Simulation summary

crystal & symmetry & system & method & remark & result & lab value \\
\hline
BiSbS$_3$ & Pnma & - & r²SCAN+D4 & - & formation energy -0.38 eV/atom & - \\
Ta$_2$S & P6$_3$/mmc & - & optB86b-vdW & - & volume 16.4 Å³/atom & Ta2S (Pbcm): volume 17.35 Å³/atom (diffraction) \\
B1 scandium monoselenide & - & - & r2SCAN & - & density 5.06 g/cm³; energy above competing phases 33 meV/atom; cohesive energy 5.08 eV/atom; states at Fermi level 0.60 per eV per atom & - \\
sigma-phase Ta$_{11}$Al$_4$ & - & - & r2SCAN & - & formation energy -0.20 eV/atom & - \\
Ga$_2$Te$_5$ (digallium pentatelluride) & I4/m & temperature: 300 & r²SCAN+rVV10 & - & lattice thermal conductivity in its best direction at 300 K by the Boltzmann equation in r2SCAN 4.22 W/(m K); mean lattice thermal conductivity with one isotope of each element at 300 K by the Boltzmann equation in r2SCAN 3.15 W/(m K); share of the heat-carrying phonons' scattering that is by four-phonon collisions at 300 K by the Boltzmann equation in r2SCAN 7.7 %; free path beyond which half of the heat is carried at 300 K by the Boltzmann equation in r2SCAN 55.0 nm; lattice thermal conductivity along a at 300 K by the Boltzmann equation in r2SCAN 2.53 W/(m K); lattice thermal conductivity along b at 300 K by the Boltzmann equation in r2SCAN 2.53 W/(m K) & - \\
Ge$_4$Se & Immm & - & r2SCAN & - & formation energy -0.07 eV/atom & - \\
ReTeSe & F-43m & - & r²SCAN+rVV10 & - & net magnetic moment 0.00 μB/atom & - \\
Hf$_2$BeB$_3$ & Fmmm & - & the Boltzmann equation for a metal (on r²SCAN's electron-phonon coupling, with PBEsol's spin-orbit correction) & - & mean free path of electrons at 300 K in r2SCAN, with any correction for spin-orbit coupling 13.8 nm; phonon-limited resistivity at 300 K 11.85 μΩ cm; resistivity at 300 K of a square wire 8 nm wide in r2SCAN, with any correction for spin-orbit coupling 24.6 μΩ cm; Drude lifetime of the electrons at 300 K in r2SCAN, with any correction for spin-orbit coupling 18.9 fs; ratio of the highest to the lowest resistivity by direction in r2SCAN, with any correction for spin-orbit coupling 1.17; phonon-limited resistivity at 300 K along the best direction in r2SCAN, with any correction for spin-orbit coupling 10.80 μΩ cm & - \\
SrZn(CN$_2$)$_2$ & I4$_1$/acd & - & r²SCANh & - & calculated band gap 4.88 eV & - \\
Co2Ni2ZnSi5 & P-3m1 & - & PBEsol & - & volume 12.0 Å³/atom & - \\
KNdTi$_2$O$_6$ & Fm-3m & (110) facet & r²SCAN+rVV10 & may be polar & surface energy 3.62 J/m2 & - \\
Na4SnP6O18 & P1 & - & r²SCAN+rVV10 & - & formation energy -2.33 eV/atom & - \\